DFT (PBEsol) predicts that Y2InGaO6 (R3) (on the lattice of Sc2InGaO6) has a mean nearest-neighbor separation of 1.992 Å and a mean bond length between the Y site and its 6 nearest neighbours of 2.198 Å. DFT (PBE) gives trigonal Ga4N2PAs (P3m1) (+2.25% strain along [0001], no Poisson relaxation) a mean nearest-neighbor separation of 2.149 Å, a shortest N–neighbor distance in the first coordination shell of 1.996 Å and a first-shell N bond distance (max.) of 2.152 Å. DFT (PBEsol) gives B1 lithium hydride ((001)-plane biaxial strain: +2%) a static k value of 15. Experimentally, unstrained LiH (Fm-3m) has a static permittivity of 12.9. DFT (LDA) gives a sheet of VSe2 a softest optical mode frequency at q = 0 (negative if unstable) of 145.6 1/cm. PBE+D3(BJ) gives trigonal AuInAsBr (P3m1) a DOS near EF (about ±0.2 eV) of 0.504 states/eV per atom and a mean magnitude of the group velocity on the Fermi surface of 3.454 10⁵ m/s. r2SCAN+D3(BJ) gives hexagonal tungsten disulfide (P6_3/mmc) (remark: without LO-TO splitting) a highest Γ-point phonon frequency of 444 1/cm. When it is measured, the highest zone-centre phonon is 438.3 cm⁻¹ (powder, 300 K, infrared reflectance). PBE+D3(BJ) predicts that trigonal In2GaP2Sb (P3m1) (+3% [0001]/[11-20] shear strain) has a theoretical bandgap of 0.0 eV. DFT (PBEsol) predicts that cubic manganese diselenide (Pa-3) has a formation energy from the elements of -0.4 eV per atom. MACE-MPA-0 (machine-learned potential) gives monoclinic SnSi4C2Ge3 (Cm) ((001)-plane biaxial strain: -2%) an atomic volume of 17 A^3/atom. DFT (PBE) gives monoclinic Ga5BP6 (Cm) an electron band mass of 0.31 mₑ. PET-MAD-S 1.6 (machine-learned potential) predicts that Sc2LuAlO6 (P-6m2) (at 3 GPa) has an atomic volume of 12 A^3/atom. DFT (r2SCAN) gives monoclinic SnSiO4 (Pc) ((001)-plane biaxial strain: +2%) a theoretical direct gap Eg,dir of 3.163 eV. PET-OMat-S (machine-learned potential) gives monoclinic HfTi2NiSi4 (Pm) ((100)-plane biaxial strain: +1.5%) a total energy per atom referenced to zero strain of 3.705 meV per atom and a ⟨σ∥⟩ (tension positive) of 2.572 GPa. HSE06@PBE gives CdZn3O4 (P-43m) a theoretical bandgap of 1.9 eV. Experiment gives CdZn3O4 (alloy, P63mc) a band gap of 2.46 eV (film, near-band-edge luminescence). PBE+D3(BJ) predicts that Ga3AlO6 (R3) (+3% biaxial strain in the (0001) plane) has a mh* (harmonic average over directions) of 1.651 mₑ. r2SCAN+D3(BJ) gives cubic ruthenium tetroxide (P-43n) (pressure: 0.5 GPa) a unit-cell edge length a of 8.263 Å, a ρ of 3.887 g/cm³, a mean nearest-neighbor separation of 1.688 Å, a shortest O–neighbor distance in the first coordination shell of 1.688 Å, a first-shell O bond distance (max.) of 1.688 Å and a ΔV/V0 of -2.907 %. Measurements on RuO4 (monoclinic, C2/c) at ambient pressure find a density of 3.29 g/cm³ (298 K). DFT (PBEsol) predicts that trigonal SiGe (P3m1) has an atomic volume of 21 A^3/atom. optB88-vdW gives tetragonal strontium oxide (P4/nmm) an electron band mass of 0.37 mₑ. Measurements on SrO (Fm-3m) find an electron mass of 0.77 m_e (polaron, Hall mobility). MACE-MPA-0+D3(BJ) (machine-learned potential) gives monoclinic lanthanum tantalate (P2/c) a formation energy from the elements of -3.5 eV per atom. DFT (r2SCAN) gives LiGa (Fd-3m) a softest optical mode frequency at q = 0 (negative if unstable) of 179.2 1/cm. PET-OMAD-S+D3(BJ) (machine-learned potential) predicts that rhombohedral BiAsSe2Te (R3m) (remark: without LO-TO splitting) has a highest Γ-point phonon frequency of 204 1/cm. vdW-DF-C09 gives orthorhombic MnHg2Ga2 (Fmmm) (remark: not the ground state) an atomic volume of 19 A^3/atom. DFT (PBEsol) gives SiGe2 (P-3m1) a theoretical bandgap of 0.4 eV. PET-OMAD-S (machine-learned potential) gives monoclinic Pd2GeSi (P2_1) (remark: doubtful: it relaxed to a cell whose proportions differ from the given one's by over 8%) an atomic volume of 15 A^3/atom. DFT (PBEsol) predicts that tetragonal BST50 (P4/mmm) (P4/mmm ordered phase, 67% dissimilar pairs) has an energy relative to the P4/mmm ordering with 33% unlike pairs of 3.484 meV per atom. DFT (PBE) gives trigonal Cd3S2Se (P3m1) a theoretical direct gap Eg,dir of 0.658 eV. WC gives hexagonal CaGa2P2 (P6_3/mmc) a softest optical mode frequency at q = 0 (negative if unstable) of 55.30 1/cm. DFT (PBEsol) predicts that cubic MnFeAuAl (F-43m) has a mean magnitude of the group velocity on the Fermi surface of 4.740 10⁵ m/s, an isotropic shear modulus μ (Hill approximation) of 57.49 GPa, an E_Hill of 155.5 GPa, an elastic tensor component C11 of 208.1 GPa, an elastic tensor component C12 of 158.7 GPa and an elastic tensor component C44 of 100.0 GPa. rSCAN gives tetragonal Ta2Co (I4/mcm) ((001)-plane biaxial strain: +2%) a DOS near EF (about ±0.2 eV) of 0.880 states/eV per atom. DFT (PBE) predicts that monoclinic germanium carbide (Cm) (uniaxially strained by +2.4% along [010]) has a DOS near EF (about ±0.2 eV) of 0.166 states/eV per atom, a total energy per atom referenced to zero strain of 6.489 meV per atom and a σ (uniaxial, tension positive) of 6.530 GPa. DFT (r2SCAN) predicts that tetragonal Al2BiSe4 (P4/nnc) (using the Ga2BiSe4 cell parameters) has an electron band mass of 0.57 mₑ. DFT (PBEsol) gives Nowotny–Juza lithium zinc phosphide (remark: without LO-TO splitting) a highest Γ-point phonon frequency of 378 1/cm. In the lab, it shows a highest zone-centre phonon of 363 cm⁻¹ (Raman scattering).